First-principles data

## ordered In0.8Ga0.2P0.8As0.2 (Cm), ε_biax = -2% in the (001) plane
DFT-PBEsol results
m_e*: 0.05 m_0

## Fe6GeAs (R-3m)
PET-OMat-S (machine-learned potential) results
remark: without LO-TO splitting
highest-frequency Γ mode without LO–TO splitting: 264 cm⁻¹

## ordered PtGe0.5Si0.5 (Pmn21), ε_biax = +0.75% in the (010) plane
DFT-PBE results
V/N: 16.2 Å^3/atom

## zirconium tin sulfide ZrSn3S8, sheet, in-plane ε_xx = ε_yy = +1.2%
DFT (r2SCAN) results
ionisation energy: 7.04 eV

## Ti2P4Te (P-6m2)
PET-MAD-S 1.6 (machine-learned potential) results
formation energy: -0.01 eV atom⁻¹

## 19H-silicon carbide, ε_biax = -0.5% in the (10-10) plane
DFT (r2SCAN) results
V/N: 10.2 Å^3/atom
experimental value: unstrained SiC (P3m1): volume = 10.34 Å³/atom (diffraction)

## NbMoTe4 (P21/m)
SevenNet-l3i5 (machine-learned potential) results
remark: doubtful: it includes the strain energy of another functional's geometry
formation energy: -0.36 eV atom⁻¹

## barium iron tantalate (P4/mmm)
DFT (r2SCAN) results
near-Fermi-level density of states (DOS, window half-width ≈ 0.2 eV): 0.140 states/eV per atom
spin polarisation of the electronic states near the Fermi level: -58.50 %
highest spin moment of any atom: 3.939 μ_B

## ordered Zr0.5Ti0.5SnO4 (I-4)
DFT-PBE results
m_e*: 0.74 m_0

## sodium bismuth sulfide (Cmmm)
PET-OMAD-S (machine-learned potential) results
transverse acoustic velocity v_T in polycrystalline form: 2.240 km/s
elastic Debye temperature θ_D: 258.9 K

## AlB5P6 (P-62m), at 6 gigapascals
GFN1-xTB (tight binding) results
V/N: 14.8 Å^3/atom

## SnGe3 (R3m), -1% biaxial strain in the (0001) plane
DFT-PBEsol results
V/N: 25.3 Å^3/atom

## cubic germanium selenide
PET-OMat-S (machine-learned potential) results
formation energy: -0.20 eV atom⁻¹
experimental value: GeSe (Pnma): formation enthalpy = -50.3 kJ/mol (298.15 K, fluorine combustion calorimetry)

## Ga4TeSe3 (P3m1), +0.5% biaxial strain in the (0001) plane
PBE+D3(BJ) results
hole effective mass m_h* harmonically averaged over directions: 0.127 m_0
strain energy per atom: 0.359 meV/atom
mean in-plane normal stress in the tension-positive convention: 0.508 GPa

## fluorite zirconia, at 3 gigapascals
DFT-PBEsol results
V/N: 10.7 Å^3/atom
experimental value: ZrO2 (Fm-3m) at ambient pressure: volume = 10.99 Å³/atom (diffraction)

## NbRu intermetallic (P4/mmm), at 12 gigapascals
PET-OMat-S (machine-learned potential) results
remark: without LO-TO splitting
highest-frequency Γ mode without LO–TO splitting: 181 cm⁻¹

## indium gallium arsenide In4Ga3As7 (R3m)
DFT-PBEsol results
remark: without LO-TO splitting
highest-frequency Γ mode without LO–TO splitting: 258 cm⁻¹

## wurtzite cadmium selenide, ε_biax = +2.4% in the (0001) plane
DFT (r2SCAN) results
V/N: 29.7 Å^3/atom
experimental value: unstrained CdSe (P63mc): volume = 28.05 Å³/atom (diffraction)

## Bi4Sb2Te9, sheet
DFT-PBEsol results
formation energy: -0.15 eV atom⁻¹

## TiGeO4 (P-421m)
DFT-PBEsol results
V/N: 9.9 Å^3/atom

## TaWS3Se (P3m1), ε_biax = +0.5% in the (0001) plane
PBE+D3(BJ) results
near-Fermi-level density of states (DOS, window half-width ≈ 0.2 eV): 0.408 states/eV per atom
strain energy per atom: 0.724 meV/atom
mean in-plane normal stress in the tension-positive convention: 1.323 GPa

## MgZnO2 (Cmmm), started as Cmmm (form 1)
rigid-ion Morse (force field) results
V/N: 12.4 Å^3/atom

## Cs2NaBiF6 (P4/mmm)
DFT-PBEsol results
m_e*: 0.52 m_0

## Ti3CN2 (C2/m), Immm ordering
DFT-PBE results
near-Fermi-level density of states (DOS, window half-width ≈ 0.4 eV): 0.356 states/eV per atom